compound  symmetry  case  measured  method  remark  result
K6NBr3  Fm-3m  -  -  PBEsol+D3  without LO-TO splitting  highest Γ-point phonon frequency 343 cm^-1
AuPdCoFe  Pmmm  -  -  EAM (force field)  -  VRH shear modulus G 52.08 GPa; VRH-averaged elastic modulus E 142.1 GPa; ν (Hill average) 0.364; vL (polycrystal) 4.381 km s⁻¹; aggregate shear-wave velocity VS 2.024 km s⁻¹; Debye temperature from elastic constants 284.0 K
CaSrPCl  P4/mmm  -  -  PET-MAD-S 1.6 (machine-learned potential)  -  lowest zone-centre optic mode frequency (negative when imaginary) 72.49 cm^-1
SnCdCu2Te2S2  Fmm2  (001) in-plane biaxial strain of +3%  -  GGA-PBEsol  -  maximum distance from Sn to its first-shell neighbors 2.758 Å; (001) out-of-plane strain -3.911 %
wurtzite ZnO  P63mc  -  band gap = 3.4 eV  GW (G₀W₀@PBE)  -  calculated Eg (direct) 1.924 eV
Al3Sc2Y3N8  Cm  -  -  GGA-PBEsol  -  average volume per atom 12.1 Å³ per atom
Mo5TaN6  C2/m  uniaxially strained by +1.2% along [010]  -  PET-MAD-S 1.6 (machine-learned potential)  -  strain energy 1.244 meV per atom; axial stress under uniaxial loading (tensile positive) 3.371 GPa
HfVSe2Te2  -  sheet  -  GGA-PBE  -  electronic DOS in a window of about ±0.2 eV centered on the Fermi energy 0.519 states/eV per atom; spin polarisation near the Fermi level 70.64 %; largest on-site spin moment 1.397 Bohr magnetons
ordered Sn0.25Si0.75O2  C2  -  -  SevenNet-0 (machine-learned potential)  without LO-TO splitting  highest Γ-point phonon frequency 1144 cm^-1
Pd3CoSi4  Pm  (001) in-plane biaxial strain of +2.4%  -  AM05  doubtful: it includes the strain energy of another functional's geometry  strain energy 15.12 meV per atom
HfS3  -  two-dimensional structure, in-plane strain: +0.8%, biaxial  -  GGA-PBE  -  ionization potential (IP) 6.15 eV
InAg  P4/mmm  (001) in-plane biaxial strain of +3.6%  -  PET-OMat-S (machine-learned potential)  -  strain energy 11.63 meV per atom; average in-plane stress (σxx + σyy)/2 (tensile > 0) 1.683 GPa
ordered Sn0.5Ge0.5Se  -  two-dimensional structure, in-plane strain: +4.5%, biaxial  -  rev-vdW-DF2  -  mean nearest-neighbour (NN) spacing 2.631 Å; thickness t measured between outermost atomic centres 8.298 Å; minimum distance from Sn to its nearest neighbors 2.742 Å; maximum distance from Sn to its first-shell neighbors 2.837 Å
ordered Si0.5Ge0.5  P2_1/m  -  -  DFT-LDA  -  me* 0.25 m_e
half-Heusler ZnLiP  -  (001) in-plane biaxial strain of +1%  -  GGA-PBEsol  -  mh* (harmonic average over directions) 0.213 m_e; strain energy 1.297 meV per atom; average in-plane stress (σxx + σyy)/2 (tensile > 0) 1.471 GPa
IrLaBa2O6  R-3  (0001) in-plane biaxial strain of -2.4%  -  GGA-PBE  -  (0001) out-of-plane strain 3.969 %
HgCd5STe5  Cm  -  -  GGA-PBEsol  doubtful: the gap is so narrow that the bands may be inverted  mh* (harmonic average over directions) 0.096 m_e
NiCu3  R-3m  +1% biaxial strain in the (0001) plane, other dimensions held  -  MEAM (force field)  -  strain energy 2.551 meV per atom; average in-plane stress (σxx + σyy)/2 (tensile > 0) 3.430 GPa
PbGe2SiO8  Pmmm  -  -  GGA-PBE  doubtful  lowest zone-centre optic mode frequency (negative when imaginary) -87.86 cm^-1
Ga3PAs2  Cm  Cm order  -  GGA-PBEsol  -  energy difference ΔE with respect to the Imm2 ordered configuration 2.091 meV per atom
Mg2PCl  R3m  +2.4% biaxial (0001) strain at constant perpendicular cell length  -  HSE06@PBE  -  calculated Eg (direct) 1.040 eV
Cd2ZnS2Se  P3m1  -  -  GGA-PBE  -  lowest zone-centre optic mode frequency (negative when imaginary) 33.85 cm^-1
ordered Ga0.5Al0.5N  P3m1  P3m1 configuration, 38% heteroatomic pairs  -  GGA-PBEsol  -  density ρ 4.740 g cm⁻³; mean nearest-neighbour (NN) spacing 1.910 Å; lattice parameter along the a axis 3.147 Å; unit-cell edge length c 20.38 Å
PbBrI  P3m1  +1.6% biaxial strain in the (0001) plane  -  rev-vdW-DF2  -  calculated Eg (direct) 2.259 eV